[PBEsol] Cu₂ZrSTe₂ (No. 12): bulk modulus K = 51 GPa
[PET-OMat-S (machine-learned potential)] MnFeAl2 (Fm-3m): bulk modulus K = 152 GPa
[rVV10] LiYTe₂ (No. 160): bulk modulus K = 22 GPa
[MACE-MPA-0 (machine-learned potential)] CoPdCu₂N (No. 123): bulk modulus K = 142 GPa
[PBEsol] AuCu₅Ga₂ (No. 139): bulk modulus K = 152 GPa
[HSE06] TiPtGe (No. 186): bulk modulus K = 156 GPa
[PBEsol] magnesium sulfide (No. 136): bulk modulus K = 52 GPa; vs expt.: MgS (Fm-3m): bulk modulus 78.9 GPa (powder, high-pressure equation of state)
[PET-OMat-S+D3(BJ) (machine-learned potential)] Ba₆GeO₈ (No. 225): bulk modulus K = 76 GPa
[PET-MAD-S 1.6+D3(BJ) (machine-learned potential)] Ba₂CN₂Br₂ (No. 12): bulk modulus K = 36 GPa
[PET-OMat-S (machine-learned potential)] B₂Al₂P₃As (No. 156): bulk modulus K = 100 GPa
[PBEsol] Sr₂HgO₂Br₂ (No. 12): bulk modulus K = 44 GPa
[MACE-MPA-0 (machine-learned potential)] AgCuHgSnS₄ (No. 82): bulk modulus K = 53 GPa
[PBEsol] barium hexafluorosilicate (No. 225): bulk modulus K = 49 GPa
[PBEsol] LaRhPb₃ (No. 107): bulk modulus K = 70 GPa
[PET-OMat-S (machine-learned potential)] HfZr₃Cu₂ (No. 99): bulk modulus K = 104 GPa
[HSE06] SrGe2Te3 (P-3m1): bulk modulus K = 45 GPa
[PBEsol] Zr₂NiP (No. 38): bulk modulus K = 165 GPa
[PBEsol] ZrCu₂Ni₂Ga (No. 44): bulk modulus K = 171 GPa
[B3LYP+SOC] CsAgC₂ (No. 123): bulk modulus K = 22 GPa
[EAM (force field)] NiAgCu₂ (No. 10): bulk modulus K = 114 GPa
[PBEsol] BeMg2Zn2Te5 (R3m): bulk modulus K = 45 GPa
[PBEsol] Ti3RuPt2Fe3Al3 (Imm2): bulk modulus K = 212 GPa
[PBEsol] MgZn₃Te₃Se (No. 38): bulk modulus K = 48 GPa
[PBEsol] Sc₂SbAs (No. 123): bulk modulus K = 80 GPa